DFT results

According to DFT (r2SCAN), KGeNO [Pmmn, no. 59] has a minimum optical phonon frequency ω_min at the Γ point (imaginary modes negative) of -390.5 1/cm. At the PET-OMAD-S (machine-learned potential) level, Ti2Rh2BiAs [P-4m2, no. 115] shows a formation energy of -0.7 eV atom⁻¹. As measured, MgZn2O3 (alloy, P63mc) has a band gap of 3.99 eV (film, optical transmission). At the r2SCANh level, MgZn2O3 [P3m1, no. 156] (+2% biaxial strain parallel to (0001)) shows a theoretical lowest direct bandgap of 2.602 eV. According to MACE-MPA-0 (machine-learned potential), Co3Pt6CuNi2 [C2/m, no. 12] has a modulus of rigidity (Hill average) of 89.56 GPa, an E_Hill of 236.7 GPa, a maximum phonon frequency at Γ (simulation cell) of 226.3 1/cm, a ΔE_mix vs. R-3m CoPt2Cu and R-3m CoPt2Ni of 9.589 meV per atom, a Hill-averaged Poisson ratio of 0.322 and an isotropic aggregate VP of 4.706 km/s. At the PET-MAD-S 1.6 (machine-learned potential) level, Na2InGaSe4 [I-42m, no. 121] shows a formation energy of -1.0 eV atom⁻¹. According to DFT-PBEsol, Au3Li [Pm-3m] (remark: without LO-TO splitting) has an ω_max(Γ) of 302 1/cm. At the DFT (r2SCAN) level, W3B2 [P4/mbm, no. 127] shows an ab-plane electron-phonon resistivity at 300 K of 19.47 μΩ·cm, a ρc (phonon-limited, 300 K) of 27.14 μΩ·cm, an electron-phonon coupling strength λ of 0.723 and an electron mean free path at 300 K of 4.828 nm. At the PET-OMat-S (machine-learned potential) level, GaAl2Sb3 [I-4m2] (at 1.5 GPa) (remark: without LO-TO splitting) shows an ω_max(Γ) of 340 1/cm. According to hybrid DFT (HSE06), Cd6SeS3Te2 [C2, no. 5] (shear strain of +3.6% between the [100] and [010] directions) (remark: without LO-TO splitting) has an ω_max(Γ) of 266 1/cm. According to DFT (r2SCAN), Ba2YZrO6 [C2/m, no. 12] (-1.2% biaxial strain parallel to (001)) has an a-axis length of 10.39 angstrom, a b of 5.996 angstrom, a lattice parameter c of 6.128 angstrom, a D_calc of 5.830 g/cm3, a ⟨dNN⟩ of 2.232 angstrom and a shortest Zr–X distance (X in the first shell) of 2.090 angstrom. According to r2SCAN+D3(BJ), Sc4Ti2MgZnN2 [I4/mmm, no. 139] (remark: doubtful: the cell and its end members may not have kept one structure) has a ΔE_mix vs. P4/mmm Sc2TiZnN and P4/mmm Sc2TiMgN of 11.50 meV per atom. At the DFT (LDA) level, CaZnAgGa [F-43m, no. 216] (in the unit cell of CaMgAgGa) shows an electronic density of states near the Fermi level (within about 0.2 eV) of 0.432 states/eV per atom and a Fermi velocity averaged over the Fermi surface of 7.695 10⁵ m/s. As measured, unstrained NbAs2 (monoclinic, C2/m) has a highest zone-centre phonon of 300 cm⁻¹ (single crystal, 10 K, polarized Raman scattering). According to N12, NbAs2 [C2/m, no. 12] (+1.5% biaxial strain parallel to (100)) (remark: without LO-TO splitting) has an ω_max(Γ) of 299 1/cm. According to GAM, Hg4CdSeTe4 [R3m, no. 160] has a volume per atom of 38 Å^3/atom. At the DFT-PBEsol level, Ga3Al3P2As4 [P3m1, no. 156] shows a B0 of 75 GPa. According to DFT-PBEsol, Lu2InGaN4 [Amm2, no. 38] has a volume per atom of 15 Å^3/atom. At the MACE-MPA-0 (machine-learned potential) level, Cd2HgMg2S5 [R3m, no. 160] shows a B0 of 51 GPa. According to DFT (r2SCAN), BaAlZn2Ga2 [P-3m1] (on the lattice of BaMgZn2Ga2) has an electronic density of states near the Fermi level (within about 0.2 eV) of 0.453 states/eV per atom, a free-carrier plasma energy averaged over all directions of 5.633 eV, a ħω_p,ab of 6.454 eV, an ωp ∥ c of 3.447 eV, a product of resistivity and electron mean free path, averaged over directions of 13.60 10⁻¹⁶ Ω m² and a resistivity–mean free path product in the basal plane of 10.77 10⁻¹⁶ Ω m². At the M06-SX level, La4S2TeSeH4 [C2/m, no. 12] shows a theoretical Eg of 2.9 eV. According to hybrid DFT (HSE06), Y4Te5Se3 [Fmm2, no. 42] has a volume per atom of 26 Å^3/atom. At the vdW-DF-cx level, Sc3In2Al2N7 [R-3m] shows a reciprocal of the direction-averaged inverse hole effective mass of 0.577 mₑ. In experiments on PdZnF6 (R-3), the volume is 12.10 Å³/atom (diffraction). At the DFT-PBEsol level, PdZnF6 [R-3, no. 148] shows a volume per atom of 12 Å^3/atom. At the CAM-B3LYP+SOC level, KLaTi2O6 [C2/m, no. 12] ([010] axis strained uniaxially by +1%) shows a theoretical Eg of 8.3 eV. According to DFT-PBEsol, Mg2CdHgS3Se [Pm, no. 6] has a reciprocal of the direction-averaged inverse hole effective mass of 0.401 mₑ, a modulus of rigidity (Hill average) of 16.11 GPa, an E_Hill of 44.09 GPa, a Hill-averaged Poisson ratio of 0.368 and an isotropic aggregate VP of 4.129 km/s.